Co2MnSe3 [I-4m2] was studied in r2SCAN, where its mean atomic volume equals 22.4 Å3/atom.

CsCl-type HfRh was studied in PBEsol, where its ΔH_f equals -0.82 eV per atom. Experimentally, HfRh (Pm-3m) has a formation enthalpy of -192 kJ/mol (give or take 0.023).

Within r2SCAN, B2 LuIr [Pm-3m, no. 221] is found to have a shear elastic modulus of 51 GPa and a Young's modulus E of 139 GPa.

Ba3SiO5 [I4/mcm, no. 140] was studied in r2SCAN, where its ΔH_f equals -3.16 eV per atom.

CuCo3SnSe5 [P-4m2, no. 115] was studied in r2SCAN, where its ε_misfit on Fe(001) (best match with symmetry retained) equals 2.8 %, its minimal coincident interface area (MCIA) with Fe(001) at 2% tolerance equals 140 Å² and its epitaxial strain on Fe(001) (best simple match) equals 2.8 %.

Cr3MoO6 [R-3, no. 148] was studied in r2SCAN+U, where its D_calc equals 5.64 g/cm³ and its formation energy ΔE_cp relative to the most competing phases equals 5 meV/atom.

LaMnAsO [R-3m] was studied in r2SCAN+rVV10, where its largest atomic magnetic moment equals 3.97 μB, its net magnetization equals 0.00 T and its energy by which FM order is favored over the best competing order equals -334 meV per magnetic atom. When LaMnAsO (ZrCuSiAs type, P4/nmm) is measured, the ordered moment is 3.34 μB (for Mn, G-type antiferromagnetic, approximate value).

Within r2SCAN, Mn2Co4BeSi [P4/mmm, no. 123] is found to have a D_calc of 7.63 g/cm³, a cohesive energy (E_coh) of 4.51 eV per atom and an electronic density of states at the Fermi level N(E_F) of 0.41 per eV per atom.

Sc2CBr [P6_3/mmc, no. 194] (partner: Mg(0001)) was studied in PBEsol, where its PBEsol-calculated adhesion work with the magnesium (0001) surface equals 1.73 J/m².

Within r2SCAN, Sr2MnO4 [I4/mmm] is found to have a largest atomic magnetic moment of 2.43 μB, a net magnetization of 0.00 T and an energy by which FM order is favored over the best competing order of -70 meV per magnetic atom. In experiments on it, the ordered moment is 2.42 μB (K2NiF4 type, for Mn, along c, neutron diffraction).

L21 Pd2MnAl was studied in r2SCAN (remark: the magnetic order is undecided), where its total magnetic moment per atom equals 1.09 Bohr magnetons per atom.

Within evGW0, BaMgGeO4 [I-4, no. 82] is found to have a calculated band gap E_g of 6.86 eV.